formula; space group; case; theory; remark; result; experimental value
NaSrIn3P4; P-43m; -; PBEsol+D3; -; "calculated width of the largest electronic gap close to EF 0.220 eV; calculated occupied-unoccupied gap 0.220 eV"; -
cubic Na₃TaS₄; P4̄3m; -; DFT-HSE06; -; "calculated width of the largest electronic gap close to EF 4.280 eV; calculated occupied-unoccupied gap 4.280 eV"; -
cubic RuCoAl₂; Fm3̄m; neutral Al on the Ru site, 32-atom simulation cell, with respect to the elemental phases; rev-vdW-DF2; doubtful: it includes the strain energy of another functional's geometry; defect formation enthalpy ΔHf 1.12 eV; -
trigonal InGa₂AlSb₄; P3m1; -; PET-MAD-S 1.6+D3(BJ) (machine-learned potential); -; ΔEf -0.19 eV atom⁻¹; -
trigonal ScCu₂GaO₄; P3̄m1; Zn at the Ga position, on 1 of 4 sublattice sites; RPBE; -; "total spin magnetic moment of the cell 0.994 μ_B; largest local magnetic moment (spin contribution) 0.102 μ_B"; -
monoclinic Mn₃As₂; C2/m; -; SevenNet-l3i5 (machine-learned potential); -; ΔEf -0.22 eV atom⁻¹; -
cubic MoNiSi; F4̄3m; -; DFT-PBEsol; -; a 5.539 Å; -
wurtzite CdS; P63mc; (10-10) surface, 10.9 Å film; DFT-PBE; -; valence band maximum below the vacuum level 5.95 eV; CdS (P63mc): ionisation energy = 7.21 eV
monoclinic Sn₄Se₃S₅; Cm; -; DFT-HSE06; -; calculated lowest direct band-gap energy E_dir 1.791 eV; SnS1.25Se0.75 (alloy, P-3m1): optical gap = 1.71 eV (300 K, piezoreflectance)
TaNbCN; P3m1; -; DFT-r2SCAN; -; "a 3.024 Å; lattice parameter c 5.498 Å"; -
monoclinic BiSbTe₃; P2/m; -; HSE06@PBE; -; calculated lowest direct band-gap energy E_dir 0.458 eV; -
monoclinic GeSi₂N₄; P2₁/m; -; revTPSS; doubtful: it includes the strain energy of another functional's geometry; ΔEf -0.76 eV atom⁻¹; -
trigonal Al₆PAs₄Sb; P3m1; neutral As vacancy defect (site 3 of 4), 48-atom supercell; DFT-PBE; doubtful: the moment doesn't fit the electron count, so bands are partly filled on this k-mesh; "total spin magnetic moment of the cell 0.529 μ_B; largest local magnetic moment (spin contribution) 0.024 μ_B"; -
orthorhombic MgAg₂; Immm; Cu at the Mg position, on 1 of 9 sublattice sites; DFT-r2SCAN; doubtful: it includes the strain energy of another functional's geometry; substitution energy 0.88 eV; -
monoclinic TaNb₂W₃C₅; Cm; -; PET-OMAD-S (machine-learned potential); -; ΔEf -0.31 eV atom⁻¹; -
rhombohedral Mn₃Co₃Si₂; R3̄m; Cu at the Co position (next to 1 Co, 3 Mn and 4 Si), with 16.7% copper; DFT-PBE; -; "a 3.986 Å; lattice parameter c 20.01 Å; mean distance between the dopant and its 8 nearest neighbours 2.464 Å; relative change in mean atomic volume 1.806 %"; -
orthorhombic HfTi₃O₈; C222; N at the O position (site 2 of 3), on 1 of 24 sublattice sites; DFT (LDA); -; "calculated width of the largest electronic gap close to EF 1.181 eV; calculated occupied-unoccupied gap 0.581 eV"; -
orthorhombic Cd₂SnO₄; -; (010) surface plane, film thickness 10.1 Å; MACE-MPA-0 (machine-learned potential); -; specific surface energy 0.80 J m-2; -
cubic CsRbGeF₆; F4̄3m; -; DFT-PBEsol; doubtful: it includes the strain energy of another functional's geometry; ΔEf -2.79 eV atom⁻¹; -
ZrWAl6; C2/m; neutral Zr-on-Al antisite (next to 8 Al, 3 W and 1 Zr), under +1% of biaxial strain in the (001) plane ({101} on the underlying tetragonal axes), 24-atom cell; DFT-PBE; -; density of states within about 0.4 eV of the Fermi energy 0.363 states/eV per atom; -
Ti7WC4; R3m; -; DFT-PBEsol; doubtful: the average over energy may be far from the value at the Fermi level itself, and can even change the other way; density of states within about 0.4 eV of the Fermi energy 0.617 states/eV per atom; -
orthorhombic HfSnO₄; Cmmm; neutral Hf vacancy defect, 24-atom simulation cell, with respect to the elemental phases; MACE-MPA-0 (machine-learned potential); -; defect formation enthalpy ΔHf 16.99 eV; -
cubic ZnN₂O₆; Pa3̄; -; DFT-PBE; doubtful: it includes the strain energy of another functional's geometry; ΔEf -0.50 eV atom⁻¹; formation enthalpy = -115.1 kcal/mol
tetragonal PdSi; P4/nmm; (101) surface plane, film thickness 11.3 Å; DFT-PBE; doubtful; density of states within about 0.2 eV of the Fermi energy 0.377 states/eV per atom; -